Computed values

* rock-salt niobium monocarbide (space group Fm-3m): r2SCAN density of states N(E) averaged over approximately EF ± 0.2 eV 0.353 states/eV per atom, average band velocity magnitude at EF 8.447 10⁵ m/s, polarization-averaged intraband plasma energy 7.667 eV, ρ0λ averaged over transport directions 7.158 10⁻¹⁶ Ω m²
* ZrO2 (zirconium dioxide) (space group P42/nmc), +1% biaxial strain parallel to (001): PBEsol V/N 11.3 Å³ per atom; vs experimental value: unstrained ZrO2 (P42/nmc): volume 11.13 Å³/atom (diffraction)
* hcp Hf (space group P63/mmc), +3% shear strain between [0001] and [11-20]: PBEsol average nearest-neighbor distance 3.058 Å, shortest Hf–X distance (X in the first shell) 3.058 Å, longest Hf bond length in the first coordination shell 3.160 Å
* Al2IrRh (space group P4/mmm): PBEsol formation energy per atom -1.02 eV atom⁻¹
* fluorite-type Ga2Au, (001) plane strained biaxially by +3%, remaining dimensions unchanged: vdW-DF-C09 density of states N(E) averaged over approximately EF ± 0.2 eV 0.337 states/eV per atom, average band velocity magnitude at EF 11.21 10⁵ m/s, avg. in-plane stress (+ = tension) 4.108 GPa
* NiAl (nickel monoaluminide) (space group P4/mmm), cell parameters taken from NiZn: PBEsol magnetization M 0.00 μB per atom
* wurtzite beryllium sulphide: LDA (VWN) conduction-band effective mass 0.41 m₀
* Al (aluminum), at 15 GPa: PBEsol a 3.839 Å, D_calc 3.167 g/cc, average nearest-neighbor distance 2.715 Å, shortest Al–X distance (X in the first shell) 2.715 Å, longest Al bond length in the first coordination shell 2.715 Å, volume change -12.53 %; vs experimental value: Al (Fm-3m) at ambient pressure: density 2.699 g/cm³ (99.996% Al); Al (fcc, Fm-3m) at ambient pressure: a = 4.049 Å (powder XRD)
* ZnLiF3 (space group Pm-3m): PBEsol VRH Poisson's ratio 0.350, aggregate compressional wave velocity VP 5.921 km/s, speed of sound (shear waves, polycrystal) 2.841 km/s, θD^el 410.0 K
* AlScN2 (space group P4/mmm): PBEsol bulk modulus 227 GPa
* MoSi2C3 (space group P3m1): r2SCAN formation energy per atom 0.04 eV atom⁻¹
* Al3PSb2 (space group I-4m2): r2SCAN+D3(BJ) (remark: doubtful: it includes the strain energy of another functional's geometry) formation energy per atom -0.32 eV atom⁻¹